First-principles data

[GGA-PBE] LiAgClBr in P4/mmm, +2.4% (100) biaxial strain: total energy per atom referenced to zero strain = 3.409 meV per atom, mean in-plane stress (negative in compression) = 1.159 GPa
[GGA-PBE] VSnS₂Se₂, 2D sheet, same cell size and shape as TaSnS₂Se₂: net spin moment = 0.13 Bohr magnetons per atom
[PBE0@PBE] K₄Na₄SiGe₃As₈ in C2, biaxially strained by -3.6% in the (001) plane, cell otherwise fixed: computed minimum direct band gap = 2.087 eV
[PET-OMat-S (machine-learned potential)] ordered NiGe₀.₂₅Si₀.₇₅ in Pm: softest optical mode frequency at q = 0 (negative if unstable) = 137.5 cm⁻¹
[GGA-PBE] TlInSeTe in Ima2, -2% (010) biaxial strain: average volume per atom = 32.0 Å³/atom
[PBE+D3(BJ)] ZrTaS₃Te in P3m1: computed energy gap = 0.00 eV
[r²SCAN] orthorhombic CdSnO₃, uniaxial strain ∥ [010]: +2.25%: electron effective mass m* = 0.18 m0
[GGA-PBE] D023 MnPd₃ in I4/mmm: lattice constant a = 3.933 Å, cell length c = 15.67 Å, ρ = 10.26 g/cc, average nearest-neighbor distance ⟨d_NN⟩ = 2.767 Å; vs measured: a = 3.913, c = 15.496 Å (diffraction)
[PET-OMat-S (machine-learned potential)] Sr₂TiFeO₆ in Fm3̄m, uniaxial strain ∥ [110]: +3%: average volume per atom = 12.3 Å³/atom
[GGA-PBEsol] PbBi2TiO6 in R3 (remark: without LO-TO splitting): highest Γ-point phonon frequency = 604 cm⁻¹
[LAK] MnPd₂ in Pnma, uniaxial strain ∥ [001]: +1.5%: computed energy gap = 0.00 eV
[GGA-PBEsol] Na₂TaNbO₆ in R3, biaxially strained by +2% in the (0001) plane, cell otherwise fixed: average nearest-neighbor distance ⟨d_NN⟩ = 2.046 Å, min. Ta–1NN distance = 1.927 Å, first-shell Ta bond distance (max.) = 2.077 Å
[LAK] Sn3GeO8 in P2: electron effective mass m* = 0.22 m0
[LDA] CuTiS₂ in P3̄m1: DOS near E_F (about ±0.2 eV) = 0.639 states/eV per atom, mean magnitude of the group velocity on the Fermi surface = 3.261 10⁵ m/s
[HSE06@PBE] Ge₄SSeTe₂, 2D sheet, both in-plane lattice constants changed by +3.2%: computed minimum direct band gap = 1.278 eV
[GGA-PBEsol] Ta₂W₂MoN₅ in C2, at p = 2 GPa: DOS near E_F (about ±0.2 eV) = 0.404 states/eV per atom
[PET-OMat-S (machine-learned potential)] NiAs2 in C2/c: softest optical mode frequency at q = 0 (negative if unstable) = 44.25 cm⁻¹
[MACE-MPA-0 (machine-learned potential)] Zr2CN in P4/mmm, +3% uniaxial strain along [001], other dimensions held (remark: without LO-TO splitting): highest Γ-point phonon frequency = 386 cm⁻¹
[MACE-MPA-0+D3(BJ) (machine-learned potential)] wurtzite-derived ZnSiN₂, uniaxial strain ∥ [100]: +1.5%: average volume per atom = 10.5 Å³/atom
[GGA-PBE] Al2AsP in P3m1, +1.5% biaxial strain in the (10-10) plane: average volume per atom = 22.6 Å³/atom
[GGA-PBE] Zr₂NbN₃ in Immm: DOS near E_F (about ±0.2 eV) = 0.368 states/eV per atom
[GGA-PBE] SnSb2Te4, sheet, -0.8% biaxial strain in its plane: average nearest-neighbor distance ⟨d_NN⟩ = 3.070 Å, thickness between the outermost atoms = 11.22 Å, min. Te–1NN distance = 3.006 Å, first-shell Te bond distance (max.) = 3.201 Å
[EAM (force field)] dhcp Al in P63/mmc, +2% biaxial strain in the (0001) plane: average volume per atom = 16.7 Å³/atom; vs measured: unstrained Al (Fm-3m): volume 16.60 Å³/atom (diffraction)
[RPBE] SnSb in P4/mmm: DOS near E_F (about ±0.2 eV) = 0.577 states/eV per atom